DFT results

O–Ge in 4 µm of silicon, doped to 1e15 cm⁻³ was studied in VASP (PBE, full mesh), where its energy of the first level measured from the valence-band edge equals 0.884 eV, its depth of the last level below the conduction band edge equals 0.270 eV and its log₁₀ of the dark current density J$_{dark}$ equals -18.9 A/cm².
CeCo2Si2 (I4/mmm, tetragonal) was studied in DFT-r2SCAN, where its heat of formation equals -0.70 eV/atom.
Within r2SCAN+rVV10, the (01$\bar{1}$1) face of BaMg$_{2}$Sb$_{2}$ (P$\bar{3}$m1) is found to have a surface energy γ of 0.50 J/m^2.
Within r2SCAN+rVV10, K$_{2}$S$_{3}$Ti (C2/c) is found to have a ρ of 2.37 g/cm3, an energy above the convex hull of competing phases of -37 meV atom⁻¹ and a cohesive energy of 4.27 eV/atom.
BaNaP$_{7}$ (P2$_{1}$/m) was studied in r2SCAN+rVV10, where its net magnetic moment μ equals 0.00 Bohr magnetons per atom.
BiGeLaO6 (P312, trigonal) was studied in DFT-HSE06, where its calculated E$_{gap}$ equals 3.63 eV.
Within r2SCAN+rVV10, the (100) face of Cs$_{2}$CuHSe$_{2}$ (C2/m) (alternate slab termination) is found to have a surface energy γ of 0.15 J/m^2.
Within DFT-r2SCAN, YTiSi (P4/nmm) is found to have a net magnetic moment μ of 0.15 Bohr magnetons per atom.
Within DFT-PBE, BaCu$_{4}$Zr (P6/mmm) is found to have a net magnetic moment μ of 0.00 Bohr magnetons per atom.
Ir$_{2}$Si$_{2}$Zr (I4/mmm) was studied in DFT-PBEsol, where its heat of formation equals -0.97 eV/atom.
AlNaSe$_{2}$ (I4/mcm) was studied in DFT-r2SCAN, where its mean atomic volume equals 23.1 A^3/atom. Experiment gives AlNaSe2 (C2/c) a volume of 24.88 Å³/atom (diffraction).
dilute Bi in Ag (100 °C, −0.8 GPa) was studied in our DFT code (LDA) (remark: positive pressure is hydrostatic tension), where its binding energy of the solute–vacancy pair equals 0.459 eV, its activation energy for vacancy–solute exchange equals 0.413 eV, its ΔV$_{rel}$(solute) equals 12.0 Å3 and its log10 of the solute diffusion coefficient in cm²/s equals -23.12.
a slab of platinum on copper on rhodium (111) subjected to +2 percent strain was studied in our DFT code (PBE), where its center of the d band equals -2.32 eV, its lowest energy of exchange with the subsurface layer equals 0.12 eV, its OH adsorption energy minus the scaling prediction equals 0.45 eV, its η$_{ORR}$ equals 0.393 V and its HER overpotential equals 0.15 V.
As$_{2}$O$_{7}$Sn (C2/c) was studied in r2SCAN+rVV10, where its net magnetic moment μ equals 0.00 Bohr magnetons per atom.
Al2Si2O5(OH)4 (P1) was studied in r2SCAN+rVV10, where its mean atomic volume equals 9.5 A^3/atom. In the lab, it shows a volume of 9.67 Å³/atom (2 K, diffraction).
Within r2SCAN+rVV10, the (10-14) surface of K4BeP2 (R-3m) is found to have a surface energy γ of 0.38 J/m^2.